Simulation summary

CaC2-type BaO2; DFT-PBE; theoretical lowest direct band-gap energy E_dir: 2.249 eV
hexagonal VBaS3 in #194; DFT-r2SCAN; net spin moment: 0.20 μ_B/atom
CsRbF2 in P4/mmm; DFT-PBEsol; minimum optical phonon frequency ω_min at the Γ point (imaginary modes negative): -33.77 cm-1; relative permittivity ε_r (electronic contribution, averaged over directions): 2.562; static refractive index n(0) averaged over directions: 1.601; refractive index difference n_e − n_o: 0.009
Ti2Hf2N3 in #160, using the Hf2Zr2N3 cell parameters; DFT-r2SCAN; D(E) averaged from about 0.2 eV below to about 0.2 eV above E_F: 0.665 states/eV per atom
AlInZn3O6 in #160; DFT (LDA); theoretical lowest direct band-gap energy E_dir: 1.333 eV
ordered NiGe0.125Si0.875 in #6; DFT-PBEsol; D(E) averaged from about 0.4 eV below to about 0.4 eV above E_F: 0.280 states/eV per atom
CoFeB in #46, +1.5% (001) biaxial strain; DFT-PBEsol; first-shell B bond distance (max.): 2.156 Å; (001) out-of-plane strain: -1.213 %
15R-ZnS in #160, R3m (form 2) before relaxation; PET-OMAD-S (machine-learned potential); volume per atom: 19.2 Å³/atom; vs expt.: volume = 19.85 Å³/atom (15-layer polytype, diffraction)
Sb3AsSe3 in #160, +2.4% [1-100] uniaxial strain; PBE+D3(BJ); a-axis length: 10.48 Å; c-axis lattice parameter: 6.509 Å; density: 5.528 g/cm3; average nearest-neighbor distance: 2.486 Å; shortest Se–neighbor distance in the first coordination shell: 2.405 Å; first-shell Se bond distance (max.): 2.591 Å
MgHgSe2 in R3m; PET-MAD-S 1.6 (machine-learned potential); minimum optical phonon frequency ω_min at the Γ point (imaginary modes negative): 36.90 cm-1
AlGaInSb3 in #44, +2% (100) biaxial strain; PET-OMat-S (machine-learned potential); volume per atom: 33.1 Å³/atom
InAlGaP3 in #156, P3m1 chemical order, 33% hetero-pairs; GFN1-xTB (tight binding); volume per atom: 23.1 Å³/atom
Zr2BiKO6 in #123; HSE06@PBE; theoretical lowest direct band-gap energy E_dir: 4.061 eV
Ge2BiSb3Te8 in #160, -0.75% (0001) biaxial strain; rev-vdW-DF2; volume per atom: 31.3 Å³/atom
CrBaO2 in #123, -2% (001) biaxial strain; PET-OMat-S (machine-learned potential); volume per atom: 15.9 Å³/atom
h-ScN; DFT-PBEsol; a-axis length: 3.691 Å; c-axis lattice parameter: 4.453 Å; density: 3.728 g/cm3; average nearest-neighbor distance: 2.131 Å; shortest Sc–neighbor distance in the first coordination shell: 2.131 Å; first-shell Sc bond distance (max.): 2.226 Å; vs expt.: ScN (cubic, Fm-3m): density = 4.21 g/cm³ (theoretical (fully dense) density)